Calculated properties

N12 predicts that Cd₃Se₃SnTe (Amm2) has a volume of 24.7 A^3/atom.

PET-OMAD-S (machine-learned potential) predicts that 21H-silicon carbide (biaxial ε∥ = +3%, (0001) plane) has a volume of 10.9 A^3/atom. Experiment gives unstrained SiC (R3m) a volume of 10.33 Å³/atom (diffraction).